{"formula": "chalcopyrite magnesium silicon phosphide", "xc": "GAM", "atomic volume [Å^3/atom]": 20.7, "measured": "volume = 20.65 Å³/atom (diffraction)"}
{"formula": "SnNbAsO₆", "sg": "P312", "xc": "r²SCAN", "atomic volume [Å^3/atom]": 11.8}
{"formula": "ScInPbCl₆", "sg": "P312", "xc": "OFR2", "atomic volume [Å^3/atom]": 30.1}
{"formula": "Cu₅Ag", "sg": "F-43m", "xc": "MS-B86bl", "atomic volume [Å^3/atom]": 12.8}
{"formula": "CdHgTe2", "sg": "Pmn21", "xc": "Stillinger-Weber (force field)", "atomic volume [Å^3/atom]": 36.6}
{"formula": "ScTiCo₄", "sg": "F-43m", "xc": "optB88-vdW", "atomic volume [Å^3/atom]": 12.6}
{"formula": "Ca₂HgO₃", "sg": "R-3m", "xc": "SCAN+rVV10", "atomic volume [Å^3/atom]": 15.8}
{"formula": "MgCdZnSe₃", "sg": "Cm", "xc": "r2SCAN+rVV10", "atomic volume [Å^3/atom]": 25.6}
{"formula": "PtPdCo₄", "sg": "F-43m", "xc": "EAM (force field)", "atomic volume [Å^3/atom]": 12.3}
{"formula": "Ga₃B₂P₃Sb₂", "sg": "R3m", "xc": "r²SCAN", "atomic volume [Å^3/atom]": 19.6}
{"formula": "PtZn2In", "sg": "I-4m2", "xc": "mBEEF", "atomic volume [Å^3/atom]": 15.8}
{"formula": "aluminum monotelluride", "sg": "Fm-3m", "case": "uniaxial [001] strain of -0.75%", "xc": "vdW-DF-C09", "atomic volume [Å^3/atom]": 25.1}
{"formula": "BeZn3Te4", "sg": "Pm", "xc": "r²SCAN", "atomic volume [Å^3/atom]": 27.0}
{"formula": "CaPdBi", "sg": "F-43m", "xc": "MS-B86bl", "atomic volume [Å^3/atom]": 26.1}
{"formula": "AgCu8", "sg": "I4/mmm", "xc": "PBEsol", "atomic volume [Å^3/atom]": 12.0}
{"formula": "AuGaSnS4", "sg": "I-4", "xc": "PBEsol", "atomic volume [Å^3/atom]": 22.9}
{"formula": "pyrite-type GeN₂", "case": "(001) in-plane biaxial strain of +1.5%", "xc": "r²SCAN", "atomic volume [Å^3/atom]": 8.7}
{"formula": "gold", "sg": "Fm-3m", "case": "(111) in-plane biaxial strain of -1.5%", "xc": "r²SCAN", "remark": "doubtful: the k-mesh, or the interpolation on it, may be too coarse", "atomic volume [Å^3/atom]": 17.4, "measured": "unstrained Au (Fm-3m): volume = 16.88 Å³/atom (293 K, diffraction)"}
{"formula": "TiIr₂In", "sg": "I4/mmm", "xc": "LDA", "atomic volume [Å^3/atom]": 15.2}
{"formula": "K2TaNbO6", "sg": "Imm2", "xc": "PBEsol", "atomic volume [Å^3/atom]": 12.7}
{"formula": "Ga4P3As", "sg": "P3m1", "xc": "GFN1-xTB (tight binding)", "atomic volume [Å^3/atom]": 22.9}
{"formula": "Mg2Sc2Cu3Zn", "sg": "P-4m2", "xc": "PET-OMat-S (machine-learned potential)", "atomic volume [Å^3/atom]": 16.7}
{"formula": "Ga₄B₃Sb₇", "sg": "R3m", "xc": "PBEsol", "atomic volume [Å^3/atom]": 23.7}
{"formula": "YPd₄Ag", "sg": "F-43m", "xc": "MS2", "atomic volume [Å^3/atom]": 17.2}
{"formula": "ordered CaCu₂Te₁.₅Se₀.₅", "sg": "Cm", "xc": "LDA", "atomic volume [Å^3/atom]": 21.5}
{"formula": "LaCu₄Ga", "sg": "Cmmm", "xc": "LDA", "atomic volume [Å^3/atom]": 15.2}
{"formula": "IrRh₅Ni₃", "sg": "P31m", "xc": "r2SCAN+rVV10", "atomic volume [Å^3/atom]": 12.8}
{"formula": "B2 CoFe", "sg": "Pm-3m", "case": "(110) in-plane biaxial strain of -2.4%", "xc": "PBEsol", "atomic volume [Å^3/atom]": 10.7, "measured": "unstrained CoFe (Pm-3m): volume = 11.66 Å³/atom (diffraction)"}
{"formula": "ordered Sr₀.₇₅Ca₀.₂₅S", "sg": "Cmmm", "xc": "r2SCAN+D3(BJ)+SOC", "atomic volume [Å^3/atom]": 26.0}
{"formula": "In₆BiSbTe₄", "sg": "C2/m", "xc": "HSEsol", "atomic volume [Å^3/atom]": 28.5}
{"formula": "MgRh₂Ga", "sg": "Fm-3m", "xc": "rMS-RPBEl", "atomic volume [Å^3/atom]": 14.0}
{"formula": "NbW", "sg": "Fd-3m", "case": "uniaxial [001] strain of -2%", "xc": "HSE06", "atomic volume [Å^3/atom]": 16.4}